First-principles data

| Formula | Symmetry | System | experiment | Method | Remark | Theoretical minimum direct energy gap [eV] |
|---|---|---|---|---|---|---|
| Ga$_2$PSb | Pmm2 | - | - | HSE06@PBE | - | 0.848 |
| Hf$_2$S$_3$O | P2$_1$ | -0.8% (100) biaxial strain | - | HSE06@PBE | - | 2.579 |
| Ge$_2$NCl | - | 2D sheet | - | PW91 | - | 1.248 |
| Cd$_2$SSe | Cm | - | - | r2SCAN | - | 1.272 |
| Hf$_2$ZrTiO$_8$ | P$\bar{4}$2m | +0.75% uniaxial strain parallel to [100] | - | PBEsol | - | 3.402 |
| zinc-blende ZnS | F-43m | +4.5% shear strain between [110] and [001] | unstrained ZnS (β, F-43m): band gap 3.66 eV | HSE06@PBE | - | 3.235 |
| lanthanum arsenide | F$\bar{4}$3m | - | - | HSE06+D3(BJ)+SOC | - | 2.017 |
| tin dioxide | P6$_2$22 | - | SnO2 (P42/mnm): band gap 3.6 eV (bulk) | GW (G0W0@PBEsol) | - | 3.778 |
| In2ScBN4 | Cm | on the lattice of Ga2ScBN4 | - | PBEsol | - | 1.040 |
| SnCSi2O8 | C2 | -1.5% biaxial strain in the (001) plane | - | PBEsol0 | - | 5.423 |
| MgZn$_3$S$_2$Se$_2$ | P3m1 | -1.5% uniaxial strain parallel to [0001] | - | HSE06 | - | 2.645 |
| Zr$_3$TiO$_8$ | C222 | - | - | r2SCAN | - | 3.317 |
| InBN$_2$ | P3m1 | under an applied pressure of 6 GPa | - | HSE06@PBE | - | 1.879 |
| InGaN$_2$ | P$\bar{4}$m2 | -2% (001) biaxial strain | In0.5Ga0.5N (alloy, wurtzite, P63mc): band gap 1.75 eV (film, 295 K, optical absorption) | HSE06@PBE | - | 1.178 |
| SrBiS$_2$F | P4/nmm | - | optical gap 1.07 eV (at an unstated temperature, by optical absorption, on a powder) | HSE06@PBE | - | 1.248 |
| hafnium titanate | P4/nbm | P4/nbm before relaxation | - | r2SCAN0 | - | 5.875 |
| MgZnO2 | P3m1 | at 5 GPa | MgZnO2 (alloy, P63mc): band gap 4.5 eV (film) | HSE06+D3(BJ)-ATM | - | 3.540 |
| NaNbN$_2$ | R$\bar{3}$m | -1% uniaxial strain parallel to [1$\bar{1}$00] | - | r2SCAN | - | 1.529 |
| GeSc2Te4 | I-4m2 | - | - | LDA | doubtful: the gap is so narrow that the bands may be crossed or inverted | 0.049 |
| In$_3$AlP$_2$As$_2$ | Cm | - | - | LDA+SOC | - | 0.372 |
| Hf3ZrO8 | P1 | - | - | PBE0@PBE | - | 7.127 |
| YSc6AlN8 | C2/m | - | - | LDA | doubtful: the gap is so narrow that the bands may be crossed or inverted | 0.068 |
| AlB$_3$N$_4$ | Pm | -2% uniaxial strain parallel to [100] | - | PBEsol | - | 3.586 |
| SbBN$_2$ | P$\bar{3}$m1 | - | - | HSE06 | - | 2.795 |
| GeSi$_3$O$_8$ | C2 | under uniaxial strain of -1.5% in the [010] direction, other dimensions fixed | - | HSE06@PBE | - | 6.754 |
| LaAgOSe | P3m1 | - | - | HSE06 | - | 0.935 |
| ScAl2N3 | P3m1 | +1% biaxial strain in the (0001) plane | - | PBE0 | - | 5.021 |
| CdSeMoO$_6$ | - | 2D sheet | - | HSE06@PBE | - | 5.070 |
| PbSiC2 | P3m1 | - | - | HSE06@PBE | - | 1.153 |
| Pb3GeO4 | Cm | - | - | rev-vdW-DF2 | - | 1.623 |
| NaLiTaNbSe6 | R3 | - | - | PBE0@PBE | - | 1.969 |
| ZrSSe | - | 2D sheet | - | BLYP | - | 1.235 |